DFT results

According to DFT-r2SCAN, Zn$_{3}$Hg$_{3}$Se$_{5}$Te (P3m1) has a cell volume per atom of 26.9 Å3/atom.

According to DFT-r2SCAN, MgZn2Sn3O6 (Fmm2) has a ΔE$_{f}$ of -1.62 eV per atom.

At the DFT-r2SCAN level, RbIn$_{4}$I$_{5}$ (I4/m) shows a unit-cell edge length a of 11.18 Å, a cell parameter along the c axis of 7.073 Å, a mass per unit volume of 4.434 g cm⁻³ and an avg. NN distance r$_{NN}$ of 3.467 Å.

At the DFT-PBEsol level, Ag$_{2}$LuGaSe$_{2}$Te$_{2}$ (C2) (remark: doubtful) shows an ε$_{∞}$ (isotropic average) of 8.815 and a mean long-wavelength refractive index of 2.969.

According to DFT-PBEsol, Li6PO5I (F-43m) has a B$_{0}$ of 59 GPa.

At the DFT-HSE06 level, Zn$_{6}$HfO$_{8}$ (Fm$\bar{3}$m) shows a second-order elastic constant C$_{44}$ of 81.94 GPa, a ν (Hill average) of 0.325, a longitudinal acoustic velocity (polycrystalline average) of 5.677 km/s, an aggregate shear-wave velocity V$_{S}$ of 2.890 km/s and a θ$_{D}$^el of 436.6 K.

At the MACE-MPA-0 (machine-learned potential) level, HfTaGa (Fmmm) shows a G$_{VRH}$ of 59.36 GPa, a Young's modulus (Voigt–Reuss–Hill average) of 157.9 GPa, a ν (Hill average) of 0.330, a longitudinal acoustic velocity (polycrystalline average) of 4.201 km/s, an aggregate shear-wave velocity V$_{S}$ of 2.118 km/s and a θ$_{D}$^el of 270.0 K.

At the DFT-PBEsol level, Cs$_{2}$KRbCa$_{4}$Sb$_{4}$ (I4mm) (ε_[100] = -1.5%, uniaxial) shows a static dielectric constant of 12.1.

As measured, Ni3Co (Fm-3m) has an ordered moment of 1.9 μB (for Co, neutron diffraction). At the PBEsol+SOC level, L12 Ni$_{3}$Co (Pm$\bar{3}$m) shows a density of states within about 0.4 eV of the Fermi energy of 1.414 states/eV per atom, a maximum local spin moment of 1.692 μB and a maximum absolute local orbital moment of 0.100 μB.

At the DFT-r2SCAN level, Rb$_{2}$Na$_{2}$HfTe$_{4}$ (C222) shows a m$_{e}$* of 1.21 mₑ.

At the DFT-r2SCAN level, KYO2 (P63/mmc) shows a mass per unit volume of 4.141 g cm⁻³, an avg. NN distance r$_{NN}$ of 2.425 Å, a unit-cell edge length a of 3.452 Å, a cell parameter along the c axis of 12.43 Å and a mean bond length between the K site and its 6 nearest neighbours of 2.790 Å.

At the GFN1-xTB (tight binding) level, GaAl4PAs4 (Imm2) (at 6 GPa) (remark: without LO-TO splitting) shows a highest-frequency Γ mode without LO–TO splitting of 467 cm^-1.

According to PET-OMat-S+D3(BJ) (machine-learned potential), Ba$_{2}$Er$_{2}$O$_{5}$ (C2/m) (+2.25% biaxial (010) strain at constant perpendicular cell length) has an E$_{strain}$ of 11.03 meV per atom and a mean biaxial stress (tension positive) of 4.324 GPa.

According to rVV10, CuNCO (Cmcm) (remark: doubtful: two programs disagree under rVV10) has a cell volume per atom of 13.6 Å3/atom.

At the HSE06+D3 level, ordered BBr$_{0.5}$I$_{2.5}$ (Pm) (pressurized to 8 GPa) shows a maximum distance from Br to its first-shell neighbors of 1.881 Å and a dilatation ΔV/V of -38.40 %.

According to DFT-PBEsol, PdPtAl$_{4}$ (P4/mmm) has a B$_{0}$ of 130 GPa.

According to DFT-HSE06, WTiSi$_{2}$ (P2$_{1}$/m) has a density of states within about 0.2 eV of the Fermi energy of 0.229 states/eV per atom.

At the PET-OMat-S (machine-learned potential) level, Mo$_{2}$InGaO$_{8}$ (Imm2) shows an aggregate shear-wave velocity V$_{S}$ of 3.609 km/s and a θ$_{D}$^el of 529.3 K.

According to r2SCAN+D4, SrLa$_{2}$AlN (P4/mmm) has a ΔE$_{f}$ of -0.77 eV per atom.

According to DFT-r2SCAN, stannite CZGeS (I$\bar{4}$2m) ((001) biaxial strain, ε = -1%) has a cell volume per atom of 18.4 Å3/atom.

Experimentally, WS2 (P63/mmc) at ambient pressure has a volume of 17.68 Å³/atom (diffraction). According to rev-vdW-DF2, 2H-tungsten(IV) sulfide (P6$_{3}$/mmc) (pressurized to 4.5 GPa) has a cell volume per atom of 16.8 Å3/atom.

At the r2SCAN+D4 level, SrCd$_{2}$O$_{3}$ (Immm) shows a harmonic mean of the directional hole effective masses of 1.087 mₑ.

At the HSEsol level, Ag3In2I5 (C2/m) shows a calculated minimum vertical band gap of 2.556 eV.

According to DFT-HSE06, FeRh$_{2}$Sn (I4/mmm) (remark: not the ground state) has a cell volume per atom of 15.0 Å3/atom.

According to DFT-HSE06, TaIrSi (F$\bar{4}$3m) has a calculated minimum vertical band gap of 2.272 eV, a harmonic mean of the directional hole effective masses of 0.638 mₑ, a G$_{VRH}$ of 101.6 GPa, a Young's modulus (Voigt–Reuss–Hill average) of 266.8 GPa, a second-order elastic constant C$_{11}$ of 337.5 GPa and a second-order elastic constant C$_{12}$ of 187.2 GPa.

At the BEEF-vdW level, boron nitride (Fmm2) (remark: doubtful: it relaxed to a cell whose proportions differ from the given one's by over 8%) shows a lowest zone-center optical phonon frequency (negative if imaginary) of 764.3 cm^-1.

At the r2SCAN+D3(BJ) level, Sc$_{2}$SiGeSe$_{6}$ (R3) shows a lowest zone-center optical phonon frequency (negative if imaginary) of 79.16 cm^-1.

At the PET-OMAD-S (machine-learned potential) level, Mo$_{2}$GaC (R3m) shows a second-order elastic constant C$_{44}$ of 130.6 GPa, a ν (Hill average) of 0.292, a longitudinal acoustic velocity (polycrystalline average) of 5.784 km/s, an aggregate shear-wave velocity V$_{S}$ of 3.133 km/s and a θ$_{D}$^el of 443.8 K.

At the DFT-r2SCAN level, Li2CdTi6C3 (Cm) (remark: doubtful) shows a cell volume per atom of 15.0 Å3/atom.

At the DFT-PBEsol level, AgLi$_{2}$PS$_{4}$ (I$\bar{4}$2m) shows a lowest zone-center optical phonon frequency (negative if imaginary) of 50.02 cm^-1, an ε$_{∞}$ (isotropic average) of 5.619, a mean long-wavelength refractive index of 2.370 and a birefringence Δn (n$_{e}$ − n$_{o}$) of -0.231.

According to DFT-PBEsol, NaAlSe$_{2}$S (Cm) (remark: doubtful: it relaxed to a cell whose proportions differ from the given one's by over 8%) has a lowest zone-center optical phonon frequency (negative if imaginary) of -145.6 cm^-1.

According to TASK, NaAlPb$_{2}$O$_{6}$ (R3) has a m$_{e}$* of 0.32 mₑ.